Calculated properties

At the r²SCAN+U+rVV10 level, Ni16O15(OH)2 [P-3m1] shows a volume per atom of 8.8 Å³/atom.
According to DFT-r2SCAN, C [Fd-3m] has a bulk modulus of 451 GPa. As measured, it has a bulk modulus of 441.8 GPa (diamond, single crystal, ultrasonic measurement).
At the r²SCAN+rVV10 level, BaHgSnTe4 [P4/nbm] shows an E_f of -0.74 eV/atom.
According to DFT-r2SCAN, Y2IrGe [P21/m] has a volume per atom of 22.4 Å³/atom.
According to DFT-r2SCAN, CaAlO2 [I41/a] has an E_f of -2.75 eV/atom.
At the DFT-r2SCAN level, VNi3 [Pmmn] shows a calculated energy band gap of 0.00 eV.
At the DFT-r2SCAN level, Rh40Be19Si21 [I4/m] shows an elastic modulus of 272 GPa.
According to DFT-r2SCAN, MoCrB2 [I41md] has a bulk modulus of 264 GPa.
According to the RPA on the volume (on r²SCAN's orbitals), ScVCoB6 [Pmma] has a V_RPA of 8.36 Å³/atom.
According to r²SCAN+rVV10, Ga2SbAs3 [P3m1] has a calculated density of 5.71 g/cm³, a decomposition energy ΔEd (compound minus competing phases) of 35 meV/atom, an atomisation energy per atom of 3.27 eV/atom and a DOS(EF) of 0.14 per eV per atom.
At the DFT-r2SCAN level, NiPdF4 [P21/c] shows a calculated density of 5.39 g/cm³, a decomposition energy ΔEd (compound minus competing phases) of 12 meV/atom and an atomisation energy per atom of 3.87 eV/atom.
At the DFT-r2SCAN level, a (010)-oriented yttrium borate surface [Pnma] (remark: may be polar) shows a specific surface energy of 2.00 J m⁻².